Computed values

Within GGA-PBE, RhCo4Ni (space group Cm) (+2% biaxial strain in the (001) plane) is found to have a net spin moment of 1.4 Bohr magnetons per atom.
Within GGA-PBE, tetragonal V$_2$AlO$_4$ (space group #141) (remark: doubtful) is found to have an average DOS within approximately ±0.4 eV of the Fermi level of 0.371 states/eV per atom.
PdO2 (space group I41/amd) was studied in MACE-MPA-0 (machine-learned potential), where its cell volume per atom equals 13 Å3/atom.
Within GGA-PBE, monoclinic Hg$_6$S$_5$Se (space group #12) is found to have a cell volume per atom of 22 Å3/atom.
tetragonal NaRbSn$_2$I$_6$ (space group #123) was studied in r²SCAN, where its calculated bandgap energy equals 0.6 eV.
Within SCAN, PdNi3 (space group Fm-3m) (at 12 GPa) is found to have a net spin moment of 0.6 Bohr magnetons per atom. Experimentally, Ni0.75Pd0.25 (alloy, Fm-3m) at ambient pressure has a saturation moment per atom of 0.59 μB.
Within GFN1-xTB (tight binding), orthorhombic Si$_3$Ge$_2$Sn (space group #44) is found to have a Debye temperature (elastic) of 324.9 K.
Within DFT-LDA, hexagonal HfB$_2$ (remark: without LO-TO splitting) is found to have a highest optical phonon frequency at Γ of 849 cm-1.
orthorhombic Ga$_4$NPAs$_2$ (space group #38) (Imm2 configuration, 50% heteroatomic pairs) was studied in PW91 (remark: doubtful: it includes the strain energy of another functional's geometry), where its ΔE vs. Amm2 order equals 0.032 meV atom⁻¹.
tetragonal HfTa$_2$C$_3$ (space group #139) was studied in MACE-MPA-0 (machine-learned potential), where its cell volume per atom equals 12 Å3/atom.
TaSiC2 (space group P63mc) (P3m1 order with 50% unlike pairs) was studied in GGA-PBE, where its cell volume per atom equals 12 Å3/atom.
A two-dimensional (2D) nanosheet of MoS$_2$ (uniaxial ε = +1.5% along the shortest lattice translation) was studied in PW91, where its E$_{vac}$ − E$_{VBM}$ equals 6.0 eV.
Within r²SCAN+rVV10, tetragonal PdMn (space group #123) (in the unit cell of NiMn) is found to have an average DOS within approximately ±0.2 eV of the Fermi level of 0.425 states/eV per atom, a spin polarization ratio near the Fermi energy of -50.70 % and a max. atomic spin moment m$_s$ of 3.950 μ_B. Experiment gives unstrained PdMn (CuAuI type, P4/mmm) an ordered moment of 4.4 μB (for Mn, 298 K, neutron diffraction).
Within PET-MAD-S 1.6+D3(BJ) (machine-learned potential), orthorhombic HgBe$_2$SeTe$_2$ (space group #44) is found to have a formation energy from the elements of -0.4 eV per atom.
Within GGA-PBEsol, hexagonal Co$_4$GeSi (space group #187) (at 2.5 GPa) is found to have a cell volume per atom of 11 Å3/atom.
Within r²SCAN, orthorhombic TiSiO$_4$ (space group #65) is found to have an average electron effective mass of 0.91 m0.